First-principles data

TlNaPb2I6 in P4/mmm; PBEsol; E$_{f}$ -0.73 eV atom⁻¹
PtSi in Fm-3m; PBE; E$_{f}$ -0.33 eV atom⁻¹ [measured: PtSi (Pnma): formation enthalpy -120 kJ/mol (298.15 K)]
CoRhFe$_{2}$ in Cmmm; PBE (remark: doubtful: it includes the strain energy of another functional's geometry); E$_{f}$ -0.05 eV atom⁻¹
NbLi$_{2}$SbO$_{6}$ in R3; SevenNet-l3i5 (machine-learned potential); E$_{f}$ -2.04 eV atom⁻¹